Computed values

- Al4Pd2RuLa in R-3m, neutral Al-on-Ru antisite (Al_Ru), 32-atom supercell: r2SCAN average DOS within approximately ±0.4 eV of the Fermi level 0.418 states/eV per atom
- Ti2TaMo2 in R-3m, neutral Ta-on-Ti antisite, 35-atom cell, from the pure elements: r2SCAN+rVV10 formation enthalpy 0.00 eV
- Ni12Hf2P7 in P-6, Zr on the Hf site (Zr_Hf) (18-fold site), 1 out of 4: PBEsol average DOS within approximately ±0.4 eV of the Fermi level 0.478 states/eV per atom
- In3SbTe6 in P2_1/m, I on the Te site (I_Te) (site 1 of 6), 1 out of 24: HSE06+D3(BJ) substitutional energy -0.05 eV
- palmierite-type Nb2Ba3O8 in R-3m, Ta on the Nb site (Ta_Nb), 1 out of 4: r2SCAN+D3(BJ) substitutional energy -0.47 eV
- GaAlCl4 in P21/c, S substituting for Cl (site 2 of 4), 1 in 16: HSE06 (remark: doubtful: the result may have an error that comes from the set-up or the analysis) largest on-site spin moment 0.276 μ_B
- NiPt2Co in R-3m: vdW-DF-cx average DOS within approximately ±0.2 eV of the Fermi level 1.175 states/eV per atom, Fermi velocity averaged over the Fermi surface 3.457 10⁵ m/s, spin polarization ratio near the Fermi energy -63.54 %, largest on-site spin moment 1.885 μ_B
- Mo3VTa2 in P4/mmm, (101) surface, 11.9 Å thick film: HSEsol (remark: doubtful: it includes the strain energy of another functional's geometry) surface energy 3.53 J/m2
- BaSb2O6 in P-31m: r2SCAN V/N 15.8 Å^3/atom [measured: volume 15.59 Å³/atom (294 K, diffraction)]
- PbSbO2I, (110)-oriented film, ca. 11 Å thick, in the ordered crystal's own setting, outermost I sites occupied by Br: HSE06 computed smallest direct gap 3.338 eV
- ZnFe2Ba3O9 in P-3m1: PBEsol average DOS within approximately ±0.4 eV of the Fermi level 0.321 states/eV per atom, spin polarization ratio near the Fermi energy -12.85 %, largest on-site spin moment 2.359 μ_B
- MgCaS2O8 in P-3m1, Au on the Mg site (Au_Mg), 1 out of 6: r2SCAN net μ_spin per cell 1 μ_B, largest on-site spin moment 0.566 μ_B
- MoGeO2 in R-3m: PBEsol elastic Debye temperature θD 498.5 K
- RhTeCl in C2/m, freestanding sheet, 3 ML: rVV10 energy of cleavage 0.45 J/m2
- Pd6Sb2P in P-62m, (10-10) surface, 6.0 Å thick film: optB88-vdW average DOS within approximately ±0.2 eV of the Fermi level 0.400 states/eV per atom
- Ge6Si5C3 in Cm, P on the C site (P_C) (next to 4 Ge), 1 out of 6: PBEsol substitutional energy -1.41 eV